DFT results

compound & space group & case & theory & volume [Å³ per atom] & experiment \\
\hline
Al₃As₂P & P3m1 & (10-10)-plane biaxial strain: -2% & PBEsol & 21.6 & - \\
rock-salt magnesium selenide & - & - & PBE & 20.9 & - \\
barium-I & - & at a pressure of 4.5 GPa & LDA & 39.2 & Ba (Im-3m) at ambient pressure: volume = 62.50 Å³/atom (5 K, diffraction) \\
hcp silver & P6₃/mmc & at a pressure of 4.5 GPa & PBE+rVV10L & 16.7 & Ag (P63/mmc) at ambient pressure: volume = 17.81 Å³/atom (diffraction) \\
rock-salt lanthanum phosphide & Fm-3m & at a pressure of 8 GPa & MACE-MPA-0 (machine-learned potential) & 25.2 & LaP (Fm-3m) at ambient pressure: volume = 27.18 Å³/atom (diffraction) \\
LiBi & P4/mmm & - & r2SCAN & 24.0 & - \\
HfSiC2 & P-4m2 & -0.75% biaxial strain in the (001) plane & PW91 & 13.1 & - \\
TiW3 & P4/mmm & - & PET-MAD-S 1.6 (machine-learned potential) & 16.1 & - \\
scandium indium gallium nitride (ScInGaN₃) & P3m1 & (0001)-plane biaxial strain: +0.75% & PBEsol & 11.1 & - \\
rock-salt rubidium iodide & - & - & PBE & 52.6 & volume = 49.21 Å³/atom (diffraction) \\
hexagonal rhenium diboride & - & uniaxial [0001] strain of -1% & PBE & 9.1 & unstrained ReB2 (P63/mmc): volume = 9.08 Å³/atom (diffraction) \\
LaNi2Si2 & I4/mmm & - & CHGNet 0.3.0 (machine-learned potential) & 16.4 & - \\